{"compound": "1T-tantalum disulphide", "experimental value": "TaS2 (2H, P63/mmc): highest zone-centre phonon 400 cm⁻¹ (Raman spectroscopy)", "method": "DFT (LDA)", "remark": "without LO-TO splitting", "highest-frequency Γ mode without LO–TO splitting [cm⁻¹]": 385}
{"compound": "Pd6In3Hf2Ga", "space_group": "Cmmm, orthorhombic", "method": "SevenNet-l3i5 (machine-learned potential)", "remark": "without LO-TO splitting", "highest-frequency Γ mode without LO–TO splitting [cm⁻¹]": 179}